{"compound": "MnP-type FeP", "method": "r²SCAN", "d ln μ/d ln V of the magnetic moment μ": 3.67, "incompressibility K [GPa]": 166, "measured": "bulk modulus = 205 GPa (MnP-type orthorhombic, high-pressure diffraction)"}
{"compound": "Ni8Ge", "space_group": "I4/mmm", "method": "r²SCAN", "d ln μ/d ln V of the magnetic moment μ": 2.46, "incompressibility K [GPa]": 206}